DFT results

Crystal	Symmetry	measured	Theory	Result
AlDy3N	Pm-3m	a = 4.751 Å (X-ray powder diffraction)	DFT-PBEsol	theoretical density 8.311 g/cm³; mean nearest-neighbor separation 2.559 Å; unit-cell edge length a 4.726 Å; average Dy-site bond length (2 nearest neighbors) 2.363 Å
Co3La4O10	I4/mmm	-	DFT-PBEsol	theoretical density 7.526 g/cm³; mean nearest-neighbor separation 2.060 Å; unit-cell edge length a 3.790 Å; lattice parameter c 27.42 Å; average Co-site bond length (6 nearest neighbors) 1.919 Å